DFT results

According to r²SCAN+D3(BJ), α-mercuric sulfide (remark: without LO-TO splitting) has a highest phonon wavenumber at q = 0 (without LO–TO splitting) of 341 cm-1. Experiment gives it a highest zone-centre phonon of 342 cm⁻¹ (Raman and infrared spectroscopy).
According to SevenNet-0 (machine-learned potential), FePtNi10 (C2/m) (-1.6% uniaxial strain along [010]) has an average volume per atom of 11.3 Å3/atom.
According to evGW0@r²SCAN, Ti2PtNiGe2 (R3m) has a calculated min. direct gap of 1.615 eV.
At the r2SCAN level, monoclinic Ti₂Nb₂CN₃ (Pm) (same cell size and shape as Nb₂W₂CN₃) shows a magnetic moment per atom of 0.26 μ_B/atom.
At the HSE06 level, Heusler Fe₂MnGe (remark: doubtful) shows a lowest optical phonon frequency at Γ (imaginary shown as negative) of -264.7 cm-1.
At the rVV10 level, Cd3GeI8 (R-3m) (+1% biaxial strain in the (0001) plane, other dimensions held) (remark: without LO-TO splitting) shows a highest phonon wavenumber at q = 0 (without LO–TO splitting) of 140 cm-1.
According to r2SCAN, tetragonal nickel monosilicide (NiSi) (P4/nmm) (same cell size and shape as PdSi) has an average nearest-neighbor distance of 2.438 Å and a mean distance d_avg of the 6 nearest atoms from the Ni site of 2.513 Å.
At the PBEsol level, K5NCl2 (R-3m) shows an average volume per atom of 30.1 Å3/atom.
According to r2SCAN, orthorhombic Cs-K-Cu-Ag compound Cs₂K₂Cu₃Ag (Pmm2) has a mass density of 3.594 g/cc, an average nearest-neighbor distance of 2.931 Å, a lattice parameter a of 4.619 Å, a lattice parameter b of 5.124 Å, a mean bond length at the Cs site for 2-fold coordination of 3.529 Å and a mean bond length at the K site for 2-fold coordination of 3.255 Å.
At the HSE06 level, trigonal strontium cadmium zinc silicide (SrCdZn₂Si₂) (P3̄m1) shows an enthalpy of formation of -0.11 eV atom⁻¹.
According to LDA, tetragonal hafnium nickel silicide (HfNi₂Si₂) (I4/mmm) (ε_[001] = +2%, uniaxial) has an average volume per atom of 13.0 Å3/atom.
According to HSE06, cubic lutetium tungsten fluoride (LuWF₆) (Fm3̄m) has an average volume per atom of 18.2 Å3/atom.
According to PET-OMAD-S (machine-learned potential), Ag2ZnSiS4 (I-42m) has an elastic stiffness c44 of 29.69 GPa, a polycrystalline Poisson's ratio ν (Hill average) of 0.352, a longitudinal wave velocity of the polycrystalline aggregate of 4.710 km/s, a speed of sound (shear waves, polycrystal) of 2.249 km/s and a Debye temperature (elastic) of 276.6 K.
At the HSE06 level, cubic scandium silicide (Sc₄Si₃) (I4̄3d) shows an enthalpy of formation of -0.82 eV atom⁻¹.
At the r2SCAN level, Ba2CaNbO6 (C2/m) (-4.5% uniaxial strain along [100]) shows a D(E) averaged from about 0.2 eV below to about 0.2 eV above EF of 0.933 states/eV per atom, a strain energy of 15.06 meV/atom and an axial stress under uniaxial loading (tensile positive) of -7.050 GPa.
According to PBEsol, orthorhombic CuPtPS₂ (Cmc2₁) has a lattice parameter a of 3.679 Å, a lattice parameter b of 15.52 Å, a lattice constant c of 5.692 Å, a mass density of 7.231 g/cc and an average nearest-neighbor distance of 2.214 Å.